Computed values

Formula  Symmetry  Method  Calculated band gap [eV]  lab value
NbVO₄  P2₁/c  DFT-HSE06  2.61  -
KMn(CO₃)F  P6̄c2  GW (G0W0 from r2SCAN)  6.04  -
Sr₃In₂O₅F₂  I4/mmm  DFT-r2SCAN  2.39  -
C₁₃H₁₀F₂N₂O₃  P1̄  DFT-HSE06  4.32  -
Sc5PtZn4  P4/mmm  DFT-r2SCAN  0.00  -
Sr₂CrWO₆  I4/mmm  DFT-HSE06  0.80  -
Ga₂Te₅  I4/m  DFT-HSE06  1.52  Ga2Te5 (I4/m): smallest direct gap = 1.36 eV (film, optical absorption corrected for scattering)
C₈H₁₂Br₄CuN₆  P2₁/c  r2SCAN+rVV10  1.03  -
Mn₂FeV₃(PO₄)₆  P1  DFT-HSE06  1.82  -
CaAgFeF₆  P4₂nm  DFT-HSE06  3.45  -
K₅NbO₅  C2/c  DFT-HSE06  4.18  -
La₃BiCu₂O₈  P4mm  DFT-r2SCAN  0.00  -
In₃O₃(PO₄)  R3m  DFT-HSE06  3.84  -
BaMo₃Te₃  P6₃/m  DFT-HSE06  0.00  -
Cu3AsSe4  P-43m  DFT-HSE06  0.00  Cu3AsSe4 (I-42m): band gap = 0.88 eV (298 K)
Sr₂CuNpO₆  C2/m  r2SCAN+U  1.58  -
Ba₂HfVO₆  I4/mmm  DFT-HSE06  2.30  -
Tl₂TiBr₂F₄  I4/mmm  DFT-HSE06  3.27  -
Eu₆Mg₇H₂₆  C2/m  DFT-HSE06  2.08  -
Fe₂Cr(PO₄)₃  R3̄c  DFT-HSE06  4.03  -
ZnIn₂SnP₄  I4̄2m  DFT-HSE06  1.46  -
Ba2EuMoO6  Fm-3m  DFT-HSE06  0.46  -
Mg₄PdSn₂  Cmmm  DFT-r2SCAN  0.00  -
CsMoF₆  Immm  DFT-HSE06  2.25  -